* CaPbTi2O6 in P4/mmm: GGA-PBEsol volume 12 Å³ per atom
* B20 manganese monosilicide in P2₁3, no. 198, -0.8% uniaxial strain along [111]: GGA-PBEsol volume 11 Å³ per atom [expt.: unstrained MnSi (P213): volume = 11.84 Å³/atom (diffraction)]
* TiVO₄ in P4̄2₁m, no. 113, +1% uniaxial strain along [110]: GGA-PBEsol volume 10 Å³ per atom
* Bi in Im-3m, at 0.5 GPa: WC volume 30 Å³ per atom [expt.: Bi (R-3m) at ambient pressure: volume = 35.38 Å³/atom (diffraction)]
* MoCu in P4/nmm, no. 129: EAM (force field) (remark: doubtful: it relaxed to a cell whose proportions differ from the given one's by over 8%) volume 15 Å³ per atom
* Zn4TeO7 in F-43m: DFT-LDA (remark: doubtful) volume 12 Å³ per atom
* SrSnN₂ in P4/nmm, no. 129, at 20 GPa: PET-MAD-S 1.6 (machine-learned potential) volume 14 Å³ per atom
* MnIrB₂P₂ in P1, no. 1, at 2 GPa: GGA-PBEsol (remark: doubtful: the cells may differ in a second way, such as a distortion that only some of them made, so their differences needn't come from the stated change) volume 11 Å³ per atom
* Ti₅TaC₆ in C2/m, no. 12: PET-OMat-S (machine-learned potential) volume 10 Å³ per atom
* ordered Cd₀.₅Hg₀.₅ClBr in P2₁/m, no. 11, P21/m order with 0% unlike pairs: PBE+D3(BJ) volume 28 Å³ per atom
* FePtPdNi in P2/m, +4.5% uniaxial strain along [100]: EAM (force field) volume 13 Å³ per atom
* WMo₅ in P2/m, no. 10, -0.5% uniaxial strain along [100]: EAM (force field) volume 16 Å³ per atom
* TaTi₃Se₈ in P3̄m1, no. 164, +2.4% biaxial strain in the (0001) plane: PBE+D3(BJ) volume 21 Å³ per atom
* Ge₉SnSi₂ in Cm, no. 8, +1.5% uniaxial strain along [010]: GGA-PBEsol volume 23 Å³ per atom
* CsK₂Mn₂F₇ in I4/mmm, no. 139: PBE+U volume 17 Å³ per atom
* ordered Sn₀.₅Ge₀.₂₅Si₀.₂₅ in Pmm2, no. 25, -1% biaxial strain in the (001) plane: GGA-PBE volume 29 Å³ per atom
* NiFe in P4/nmm, no. 129: PET-OMat-S (machine-learned potential) volume 11 Å³ per atom [expt.: NiFe (P4/mmm): volume = 11.49 Å³/atom (diffraction)]
* Ta₃W₂Pt₅ in P4/mmm, no. 123, -2.25% biaxial strain in the (001) plane: PET-OMAD-S (machine-learned potential) volume 15 Å³ per atom
* CaGd3Pt2Si6 in P6/mmm: PBE+U volume 27 Å³ per atom
* wurtzite aluminum nitride: PBEsol+D3 volume 10 Å³ per atom [expt.: volume = 10.43 Å³/atom (diffraction)]
* ordered W₀.₇₅Mo₀.₂₅O₃ in Amm2, no. 38, +2.4% uniaxial strain along [010]: r²SCAN volume 14 Å³ per atom
* NaWO₃ in Pm3̄m, no. 221: DFT-LDA volume 11 Å³ per atom [expt.: volume = 11.50 Å³/atom (diffraction)]
* titanium orthosilicate in P2₁, no. 4: GGA-PBEsol volume 21 Å³ per atom
* Sr₃ZrTi₂O₉ in P3̄m1, no. 164, -1.5% uniaxial strain along [0001]: SevenNet-0 (machine-learned potential) volume 13 Å³ per atom